Computed values

formula & space group & case & functional & cell volume per atom [Å³ per atom] & measured \\
\hline
hexagonal caesium antimonide (Cs₃Sb) & P6₃/mmc & - & WC & 47 & - \\
monoclinic niobium oxide diiodide (NbOI₂) & C2 & -2% uniaxial strain along [001] & MACE-MPA-0+D3(BJ) (machine-learned potential) & 27 & - \\
orthorhombic intermetallic TiW & Cmmm & -1% biaxial strain in the (001) plane & DFT-PBE & 16 & - \\
SrRh2 & Fd-3m & - & DFT-PBEsol & 18 & - \\
hexagonal KPb₂PF₂ & P6̄m2 & at 2 GPa & DFT-PBE & 23 & - \\
hexagonal MgY₂Te₄ (magnesium yttrium telluride) & P6̄m2 & - & DFT (LDA) & 38 & - \\
rhombohedral Hf₄CN₃ & R3̄m & - & DFT-PBEsol & 12 & - \\
cubic ordered Ge₂.₅Si₀.₅N₄ & F4̄3m & -2% biaxial strain in the (001) plane & DFT-PBE & 10 & - \\
cubic magnesia (MgO) & Fm3̄m & -1.5% biaxial strain in the (111) plane & CHGNet 0.3.0 (machine-learned potential) & 9 & unstrained MgO (Fm-3m): volume 9.44 Å³/atom (diffraction) \\
tetragonal strontium zirconium oxide & - & - & vdW-DF-C09 & 14 & SrZrO3 (Pnma): volume 13.79 Å³/atom (diffraction) \\
tetragonal ordered Cd₀.₂Zn₀.₈Se & I4̄m2 & -1.2% biaxial strain in the (001) plane & Stillinger-Weber (force field) & 23 & - \\
rhombohedral Y₂Ni₂SiTe & R3m & -2% biaxial strain in the (0001) plane & PET-MAD-S 1.6 (machine-learned potential) & 20 & - \\
Sn3GeSi2N8 & Pm & at 6 GPa & DFT-PBEsol & 13 & - \\
MgZnO2 & Cm & -1% biaxial strain in the (001) plane & DFT-PBEsol & 12 & - \\
tetragonal intermetallic MnCoNi₆ & P4/mmm & +0.8% biaxial strain in the (001) plane & DFT-PBEsol & 11 & - \\
CsRbIn2BrCl5 & Imm2 & - & PET-OMat-S+D3(BJ) (machine-learned potential) & 34 & - \\
tetragonal Sr₂RuO₂S₂ & I4/mmm & +0.75% biaxial strain in the (110) plane & CHGNet 0.3.0 (machine-learned potential) & 18 & - \\
trigonal Nb₄RuAlC₂ (niobium ruthenium aluminum carbide) & P3̄m1 & - & PET-OMAD-S (machine-learned potential) & 14 & - \\
rhombohedral ordered PbS₀.₂Se₀.₄Te₀.₄ & R3m & - & GFN1-xTB (tight binding) & 27 & - \\
rhombohedral BaTi₂HfO₆ (barium titanium hafnium oxide) & R32 & - & DFT-PBEsol & 12 & - \\
cubic perovskite BZO & - & +2.4% uniaxial strain along [111] & DFT (LDA) & 14 & unstrained BaZrO3 (Pm-3m): volume 14.73 Å³/atom (diffraction) \\
hexagonal RbCdI₃ (rubidium cadmium iodide) & P6₃mc & - & DFT (LDA) & 39 & - \\
CsMn2Ta3O10 & P4/mmm & - & PBE+U & 15 & - \\
orthorhombic NbWO₄ (niobium tungsten oxide) & Cmmm & - & PBE+U & 12 & - \\
Cd3ZnS4 & P-43m & - & DFT-PBEsol & 23 & - \\
hcp elemental silver & - & +1.2% biaxial strain in the (10-10) plane & SCC-DFTB (tight binding) & 19 & unstrained Ag (P63/mmc): volume 17.81 Å³/atom (diffraction) \\
HfWTi2Si4 & Pm & -1% uniaxial strain along [010] & DFT-PBEsol & 15 & - \\
tetragonal intermetallic TiTaRu₂ & P4/mmm & -1% uniaxial strain along [001] & SevenNet-l3i5 (machine-learned potential) & 15 & - \\
trigonal intermetallic Pd₄Au₃Ag₂In₃ & P3̄m1 & at 3 GPa & PET-OMat-S (machine-learned potential) & 17 & - \\
cubic beryllium chloride (BeCl₂) & Fm3̄m & - & r2SCAN+D3(BJ) & 18 & BeCl2 (Ibam): volume 22.58 Å³/atom (diffraction) \\
α-copper indium diselenide & - & - & DFT-PBEsol & 24 & volume 24.24 Å³/atom (diffraction) \\
ZrO2 & P42/nmc & - & DFT-PBE & 12 & volume 11.16 Å³/atom (diffraction) \\